Computed values

* RuGa2 (Fddd): revPBE0 V/N 14 Å^3/atom
* In3Al3As4Sb2 (Cm): r2SCAN meta-GGA V/N 28 Å^3/atom
* Ga2SrP2 (#194): GGA-PBEsol V/N 22 Å^3/atom
* ordered Ta0.5Nb0.5Ni (#123): DFT-LDA V/N 13 Å^3/atom
* Y3ScO (Pm-3m): HSEsol V/N 22 Å^3/atom
* Al2Sr3S6 (#139): GGA-PBEsol V/N 23 Å^3/atom
* W2MoNi (P4/mmm): TM V/N 14 Å^3/atom
* CdAsP (#24): DFT-LDA V/N 23 Å^3/atom
* NiIrW2 (#25): GGA-PBEsol V/N 14 Å^3/atom
* Al2GaP3 (#156), pressure: 2 GPa: PET-OMat-S (machine-learned potential) V/N 20 Å^3/atom
* YLaCa2 (#99): HSE06 hybrid DFT V/N 40 Å^3/atom
* Mo2SnS5Se (#8), (001) in-plane biaxial strain of -2%: rVV10 V/N 21 Å^3/atom
* Ta2Se3 (#11), (100) in-plane biaxial strain of -1.2%: MACE-MPA-0 (machine-learned potential) V/N 20 Å^3/atom
* ordered In0.75Al0.25As0.5P0.5 (#156): GGA-PBEsol V/N 25 Å^3/atom
* Mg2CaTe3 (#71): MS-B86bl V/N 29 Å^3/atom
* VPtTe3S (#156): rVV10 V/N 25 Å^3/atom
* zinc blende HgSe: TM V/N 29 Å^3/atom; vs lab value: volume 28.07 Å³/atom (diffraction)
* Mo2LaSi2N (#139): HSE06 hybrid DFT V/N 17 Å^3/atom
* Pt2Cr (#71): r2SCAN meta-GGA (remark: not the ground state; doubtful) V/N 14 Å^3/atom
* In2Ga2SbAs3 (P4mm): r2SCAN+SOC V/N 23 Å^3/atom
* ordered BeSnP1.5As0.5 (#5), (001) in-plane biaxial strain of +2.4%: SevenNet-0+D3(BJ) (machine-learned potential) V/N 20 Å^3/atom
* RhIrTi4 (#123): vdW-DF2 V/N 16 Å^3/atom
* Mo2WB6 (R-3m): rSCAN V/N 9 Å^3/atom
* TaRuNiZn (F-43m): GGA-PBEsol V/N 14 Å^3/atom
* Hf2Zr3TaCu2 (I4mm): BEEF-vdW V/N 20 Å^3/atom
* L12 HfPt3 (Pm-3m): GGA-PBEsol V/N 16 Å^3/atom; vs lab value: HfPt3 (P63/mmc): volume 15.83 Å³/atom (diffraction)
* GaCuLa (#44): r2SCAN+SOC V/N 21 Å^3/atom
* HgCd5S4Se2 (#156): GGA-PBEsol V/N 26 Å^3/atom
* AlHgIrTi (#216): SCAN V/N 16 Å^3/atom
* Hf2PbCaO6 (#44): BEEF-vdW V/N 14 Å^3/atom
* PtZr3 (#223): EAM (force field) V/N 22 Å^3/atom
* SnGe2SSeTe (#8): optB88-vdW V/N 27 Å^3/atom